Simulation summary

Task: estimate the HSE06@PBE result for SnPtSSe₃ (Pm).
Answer: theoretical smallest direct gap 0.924 eV

Q: What does DFT (PBE) give for Al2CTe (R3m) (remark: doubtful: the gap is so narrow that the bands may be crossed or inverted)?
A: The theoretical smallest direct gap is 0.427 eV.

Task: estimate the HSE06@PBE result for a CuPt-ordered Ga₂PAs(11-20) slab (3.9-Å-thick slab).
Answer: theoretical smallest direct gap 2.670 eV
Measurements on GaP0.5As0.5 (alloy, F-43m) find a smallest direct gap of 2.04 eV (polycrystal, 1e+17 carriers per cm³, 300 K, electroreflectance).

Task: estimate the HSE06@PBE result for a GaAlS₃(001) slab (C2/m) (6.9-Å-thick slab).
Answer: theoretical smallest direct gap 3.106 eV

Q: What does hybrid DFT (HSE06) give for zirconia (Pnma)?
A: The theoretical smallest direct gap is 5.980 eV.
Experiment gives ZrO2 (monoclinic, P21/c) a smallest direct gap of 5.3 eV (electron energy loss spectroscopy).

Task: estimate the DFT (PBE) result for a NaNbSeS(11-20) slab (P-6m2) (8.5-Å-thick slab).
Answer: theoretical smallest direct gap 0.266 eV

Q: What does DFT (PBE) give for a ScGaAlN₃(11-20) slab (P3m1) (6.4-Å-thick slab)?
A: The theoretical smallest direct gap is 2.002 eV.

Task: estimate the HSE06+D3(BJ) result for a Cd₄ZnS₃Se₂(100) slab (Imm2) (8.2-Å-thick slab).
Answer: theoretical smallest direct gap 2.683 eV